Task: estimate the r2SCAN meta-GGA result for AlB3Sb2As2 [Cm, #8].
Answer: calculated band-gap energy 0.00 eV

Q: What does DFT (PBEsol) give for KH2N [P21/m, #11]?
A: The mean atomic volume is 12.8 A^3/atom.
Measurements on it find a volume of 13.86 Å³/atom (diffraction).

Task: estimate the HSE06 hybrid DFT result for LaMn2Ga2 [I4/mmm, #139] (remark: not the ground state).
Answer: frequency of the lowest Γ-point optical mode (negative values denote imaginary frequencies) 103.2 1/cm

Q: What does MACE-MPA-0 (machine-learned potential) give for ordered Mg0.25Zn0.75S0.75Te0.25 [Pmn21, #31]?
A: The E_form is -0.84 eV per atom.

Task: estimate the OFR2 result for NbAl3 [P4/mmm, #123].
Answer: mean atomic volume 16.3 A^3/atom

Q: What does DFT (PBEsol) give for Hf2TiNbN [P4/mmm, #123]?
A: The electronic DOS in a window of about ±0.2 eV centered on the Fermi energy is 0.654 states/eV per atom, the G_H is 91.38 GPa, the Young's modulus (Voigt–Reuss–Hill average) is 233.9 GPa, the single-crystal elastic constant C11 is 289.2 GPa, the single-crystal elastic constant C12 is 112.3 GPa and the single-crystal elastic constant C13 is 128.1 GPa.

Q: What does r²SCAN+SOC give for NaHgSbS4 [I-4, #82]?
A: The E_form is -0.45 eV per atom.

Q: What does r2SCAN meta-GGA give for AuPd [P-6m2, #187]?
A: The electronic DOS in a window of about ±0.2 eV centered on the Fermi energy is 0.576 states/eV per atom, the Fermi velocity averaged over the Fermi surface is 5.473 10⁵ m/s, the G_H is 41.91 GPa, the Young's modulus (Voigt–Reuss–Hill average) is 116.2 GPa, the single-crystal elastic constant C11 is 235.1 GPa and the single-crystal elastic constant C12 is 147.0 GPa.

Task: estimate the PET-OMat-S (machine-learned potential) result for Ca2LaAl9 [R-3m, #166].
Answer: frequency of the lowest Γ-point optical mode (negative values denote imaginary frequencies) 92.66 1/cm

Q: What does PET-MAD-S 1.6 (machine-learned potential) give for Cs2ZnF4 [I4/mmm, #139]?
A: The single-crystal elastic constant C44 is 9.53 GPa, the ν (Hill average) is 0.309, the longitudinal acoustic velocity (polycrystalline average) is 3.342 km s⁻¹, the shear sound speed (polycrystalline) is 1.756 km s⁻¹ and the θ_D from the mean sound velocity is 219.8 K.

Task: estimate the MACE-MPA-0 (machine-learned potential) result for Sc3Au2Zn [P4/mmm, #123] (remark: without LO-TO splitting).
Answer: highest phonon wavenumber at q = 0 (without LO–TO splitting) 177 1/cm

Q: What does rVV10 give for ReVS3Te [P3m1, #156]?
A: The calculated density is 6.274 g/cm^3, the average nearest-neighbor distance is 2.458 Å, the cell length a is 3.366 Å, the cell parameter along the c axis is 12.43 Å and the average distance from the Re site to its 6 nearest neighbors is 2.431 Å.

Task: estimate the r2SCAN meta-GGA result for CsZnAs [P4/nmm].
Answer: mean atomic volume 28.8 A^3/atom

Task: estimate the HSE06 hybrid DFT result for BaSr3Cu4Sb4 [C2/m].
Answer: energy relative to the composition-weighted average of BaCuSb and SrCuSb in their P63/mmc forms 4.256 meV/atom

Q: What does PET-OMat-S (machine-learned potential) give for NaCl-type CaTe ((001) biaxial strain, ε = -1.2%)?
A: The mean atomic volume is 32.1 A^3/atom.
Experimentally, unstrained CaTe (Fm-3m) has a volume of 31.93 Å³/atom (diffraction).

Task: estimate the r2SCAN meta-GGA result for Y2Se3 [C2/m] (remark: doubtful).
Answer: m_e* 0.41 m0